Calculated properties

CdI2-type HfSe$_2$, +4.5% uniaxial strain along [1-100]
functional: HSE06+D3
remark: doubtful: two programs disagree under rev-vdW-DF2
strain energy per atom: 17.31 meV/atom

Sr$_4$Zn [I4/mmm], -1.2% biaxial strain in the (100) plane
functional: DFT (PBEsol)
density of electronic states g(E) within roughly 0.2 eV on either side of the Fermi level: 0.951 states/eV per atom
strain energy per atom: 1.727 meV/atom
avg. in-plane stress (+ = tension): -0.547 GPa

CoIn$_4$Cu$_5$ [P3m1]
functional: LAK
remark: doubtful
spin polarization near the Fermi level: -7.50 %

K$_3$SbO$_4$ [P$\bar{4}$3n], -4.5% biaxial strain in the (001) plane, other dimensions held
functional: HSE06 hybrid DFT
average nearest-neighbor distance ⟨d$_{NN}$⟩: 2.138 Å
shortest K–X distance (X in the first shell): 2.569 Å
largest K–ligand distance in the first coordination shell: 2.652 Å

Co3Al2 [P4/mmm], +1% biaxial strain in the (001) plane
functional: SevenNet-0 (machine-learned potential)
strain energy per atom: 1.328 meV/atom
avg. in-plane stress (+ = tension): 1.874 GPa

Ge$_7$Si [P$\bar{4}$m2], -2.4% biaxial strain in the (001) plane
functional: r2SCAN meta-GGA
calculated minimum direct band gap: 0.873 eV

NbSn$_4$ [I$\bar{4}$2m], on the lattice of VSn4
functional: DFT (PBEsol)
average nearest-neighbor distance ⟨d$_{NN}$⟩: 2.745 Å
average Nb-site bond length (8 nearest neighbors): 2.756 Å

Co$_4$NiSi$_5$ [P4/m]
functional: DFT (PBEsol)
density of electronic states g(E) within roughly 0.2 eV on either side of the Fermi level: 0.583 states/eV per atom
spin polarization near the Fermi level: 0.08 %
maximum site-projected spin moment: 0.147 μ_B

Mg$_3$Cd$_2$HgTe$_6$ [Cm], -1.5% uniaxial strain along [100]
functional: DFT (PBEsol)
harmonic average of the effective mass of holes over crystal directions: 0.250 m_e
strain energy per atom: 0.863 meV/atom
stress along the uniaxial loading direction (positive for tension): -0.519 GPa

Mg$_8$S$_3$Se$_4$Te [P4/mmm]
functional: DFT (PBEsol)
harmonic average of the effective mass of holes over crystal directions: 0.463 m_e

MnNb$_2$O$_6$ [P4$_2$/mnm]
functional: TASK
net magnetization: 0.56 μB/atom

RuCuCo$_2$Al$_4$ [I4/mmm]
functional: HSE06 hybrid DFT
calculated bandgap energy: 0.00 eV

NbWMoS$_6$ [Cm], on the lattice of NbWMoSe6
functional: optPBE-vdW
density of electronic states g(E) within roughly 0.2 eV on either side of the Fermi level: 0.270 states/eV per atom

CoPt$_2$Ni$_5$ [I4/mmm], -1.5% uniaxial strain along [001]
functional: DFT (PBEsol)
net magnetization: 0.68 μB/atom

ZnInGeAs$_3$ [Cm], +3% biaxial strain in the (001) plane, other dimensions held
functional: DFT (PBEsol)
density of electronic states g(E) within roughly 0.2 eV on either side of the Fermi level: 0.060 states/eV per atom
strain energy per atom: 18.27 meV/atom
avg. in-plane stress (+ = tension): 3.803 GPa

TiNbSi$_4$ [C2/m], +3% biaxial strain in the (001) plane, other dimensions held
functional: BLYP
density of electronic states g(E) within roughly 0.4 eV on either side of the Fermi level: 0.452 states/eV per atom

IrNi$_5$ [P$\bar{6}$2m], +0.75% biaxial strain in the (0001) plane
functional: DFT-LDA
volume per atom: 10.9 Å^3/atom

AgAuCl4 [C2/m], +1.5% uniaxial strain along [001]
functional: r2SCAN+D3(BJ)
volume per atom: 25.7 Å^3/atom
lab value: unstrained AgAuCl4 (C2/c): volume = 24.88 Å³/atom (diffraction)

InSbS3Se [P1]
functional: DFT (PBEsol)
remark: doubtful: it relaxed to a cell whose proportions differ from the given one's by over 8%
incompressibility: 15 GPa

La$_6$GeTe$_3$S$_2$ [C2/m], +1.2% uniaxial strain along [010]
functional: EV93
density of electronic states g(E) within roughly 0.4 eV on either side of the Fermi level: 0.513 states/eV per atom

TiNbAlC [P$\bar{3}$m1], P-3m1 order with 17% unlike pairs
functional: WC
remark: doubtful: it includes the strain energy of another functional's geometry
formation energy per atom: -0.70 eV per atom

In7AlN4P4 [P3m1]
functional: PET-OMat-S (machine-learned potential)
wavenumber of the lowest-lying optical phonon at the Brillouin zone centre (negative if imaginary): 23.37 cm-1

Ti$_2$Ir$_7$ [Fmmm]
functional: BEEF-vdW
density of electronic states g(E) within roughly 0.2 eV on either side of the Fermi level: 1.046 states/eV per atom

SnSe$_2$ [Pa$\bar{3}$]
functional: r2SCAN+rVV10
formation energy per atom: -0.22 eV per atom
lab value: SnSe2 (P-3m1): formation enthalpy = -0.432 eV/atom (298 K)

Nb$_2$ZrTaW$_4$Si$_4$ [Amm2]
functional: DFT (PBEsol)
incompressibility: 235 GPa

CsTlMg$_2$Sb$_2$ [P$\bar{3}$m1]
functional: MACE-MPA-0 (machine-learned potential)
isotropic shear modulus μ (Hill approximation): 12.92 GPa
VRH Young's modulus: 32.21 GPa
elastic tensor component C$_{11}$: 46.16 GPa
elastic tensor component C$_{12}$: 16.66 GPa
elastic tensor component C$_{13}$: 10.91 GPa
elastic tensor component C$_{33}$: 28.50 GPa

MgSnAs$_2$O$_8$ [C2/m]
functional: r2SCAN meta-GGA
remark: doubtful
harmonic average of the effective mass of holes over crystal directions: 1.988 m_e

Ni$_2$FeAl [Fm$\bar{3}$m]
functional: AM05
formation energy per atom: -0.32 eV per atom

Zr8In4Cd3Ga [I4/mmm], -0.5% uniaxial strain along [001]
functional: rMS-RPBEl
density of electronic states g(E) within roughly 0.4 eV on either side of the Fermi level: 0.720 states/eV per atom

Se3S [C2], C2 order with 50% unlike pairs
functional: r2SCAN+D3(BJ)
calculated bandgap energy: 1.61 eV

Mg$_4$ZnHgAs$_4$ [P3m1], -4.5% uniaxial strain along [0001]
functional: TPSS
volume per atom: 20.7 Å^3/atom

BaGe4O9 [P321], +1.6% biaxial strain in the (11-20) plane, other dimensions held
functional: rigid-ion Morse (force field)
strain energy per atom: 4.218 meV/atom
avg. in-plane stress (+ = tension): 2.925 GPa